Calculated properties

crystal  symmetry  case  method  remark  result  measured
Ag6InSb  P4/mmm  -  GGA-PBEsol  -  density of states N(E) averaged over approximately EF ± 0.4 eV 0.270 states/eV per atom  -
yttrium tetraboride  P4/mbm  Br on the B site (site 2 of 3), 6.25% Br  GGA-PBEsol  -  density of states N(E) averaged over approximately EF ± 0.4 eV 0.219 states/eV per atom  -
TiV5Sb2  P-4m2  neutral Sb-on-Ti antisite, 32-atom cell  GGA-PBEsol  -  density of states N(E) averaged over approximately EF ± 0.4 eV 0.922 states/eV per atom  -
L12 Ni3Ge  Pm-3m  Co substituting for Ge, 1 in 8  GGA-PBEsol  -  density of states N(E) averaged over approximately EF ± 0.4 eV 0.851 states/eV per atom; DOS spin polarization near EF -26.01 %; net magnetic moment of the simulation cell (spin only) 5.484 μB; maximum atom-resolved spin moment 2.028 μB  -
Hf3Zr2Ge3  P6_3/mcm  Sc on the Zr site, 1 in 8  r2SCAN+SOC  -  density of states N(E) averaged over approximately EF ± 0.4 eV 0.485 states/eV per atom  -
Ti3Pt  Pm-3n  Mo on the Pt site, 1 in 8  BEEF-vdW  -  density of states N(E) averaged over approximately EF ± 0.4 eV 1.326 states/eV per atom  -
L12 Fe3Pt  -  -  HSE  -  density of states N(E) averaged over approximately EF ± 0.4 eV 0.637 states/eV per atom; DOS spin polarization near EF -71.73 %; maximum atom-resolved spin moment 3.314 μB  ordered moment = 2.7 μB (for Fe)
Mo6IrCu  Pm-3  -  r2SCAN+SOC  -  density of states N(E) averaged over approximately EF ± 0.4 eV 0.949 states/eV per atom  -
La2AgAl7  P4mm  neutral vacancy on the La sublattice (next to 16 Al), 40-atom cell  vdW-DF-cx  -  density of states N(E) averaged over approximately EF ± 0.4 eV 0.345 states/eV per atom  -
TiPd2  I4/mmm  Ir on the Pd site, 1 in 18  GGA-PBEsol  -  density of states N(E) averaged over approximately EF ± 0.4 eV 0.676 states/eV per atom  -
MoCo4Pt  F-43m  -  r²SCAN  doubtful  density of states N(E) averaged over approximately EF ± 0.4 eV 1.087 states/eV per atom; DOS spin polarization near EF -52.75 %; maximum atom-resolved spin moment 1.717 μB  -
Mg2Ge  P31m  -  MN12-L  -  density of states N(E) averaged over approximately EF ± 0.4 eV 0.151 states/eV per atom  -